* Sr2Zn2Si [C2/m]: r²SCAN V/N 27 Å³/atom
* ScRhBi2 [P4/nmm]: r²SCAN V/N 23 Å³/atom
* half-Heusler CePtBi: r²SCAN+rVV10 V/N 27 Å³/atom
* Pd5P [C2/m]: r²SCAN V/N 15 Å³/atom
* BaCu2Si [P6_3/mmc]: r²SCAN V/N 21 Å³/atom
* LiSbSeS [Cc]: r²SCAN V/N 23 Å³/atom
* Ba2SiSe3S [P2_1/m]: r²SCAN+rVV10 V/N 29 Å³/atom
* Cd2Al2Se5 [P2_1]: r²SCAN+rVV10 V/N 26 Å³/atom
* cotunnite-type barium bromochloride: r²SCAN+rVV10 V/N 31 Å³/atom
* NiCoPd2Te6 [R3]: r²SCAN V/N 23 Å³/atom
* ZrPdAl2 [Pnma]: r²SCAN V/N 17 Å³/atom
* Ca2ZnGa [Fm-3m]: r²SCAN V/N 24 Å³/atom
* MgIn2Po4 [I-42m]: r²SCAN+rVV10 V/N 38 Å³/atom
* Ba2Pt4SnSb3 [P-4m2]: r²SCAN V/N 24 Å³/atom
* SrPdCuAs2 [P4/nmm]: r²SCAN V/N 19 Å³/atom
* Zr11Os4 [Fm-3m]: r²SCAN V/N 20 Å³/atom
* Na2NpPuN4 [P2/m]: r²SCAN V/N 15 Å³/atom
* Mg8RhBi2 [C2/m]: r²SCAN V/N 23 Å³/atom
* Sc3Co2Ge4 [C2/m]: r²SCAN V/N 16 Å³/atom
* LiPbWF8 [I-4]: r²SCAN+U V/N 14 Å³/atom
* BaAu2SnS4 [I222]: r²SCAN+rVV10 V/N 26 Å³/atom
* C20H40CoN4O12 [P-1]: r²SCAN+rVV10 V/N 9 Å³/atom
* tin(II) orthophosphate [P2_1/c]: r²SCAN V/N 17 Å³/atom; vs observed: volume 16.85 Å³/atom (diffraction)
* U2SeS [R-3m]: r²SCAN V/N 24 Å³/atom
* Pd4Ga3Al [R3]: r²SCAN V/N 15 Å³/atom
* Zr3InN [Pmmm]: r²SCAN V/N 19 Å³/atom
* C14H16N14Zn [C2/m]: r²SCAN+rVV10 V/N 10 Å³/atom; vs observed: volume 10.85 Å³/atom (293 K, diffraction)
* Cs2LiEuI6 [Fm-3m]: r²SCAN+rVV10 V/N 43 Å³/atom
* CoRhSb6 [C2/m]: r²SCAN V/N 24 Å³/atom
* Ca5Zn4In [P4/mmm]: r²SCAN V/N 25 Å³/atom
* Sc8Ge3PTe4 [R-3m]: r²SCAN V/N 23 Å³/atom
* CaTi2WO8 [C2/m]: r²SCAN V/N 12 Å³/atom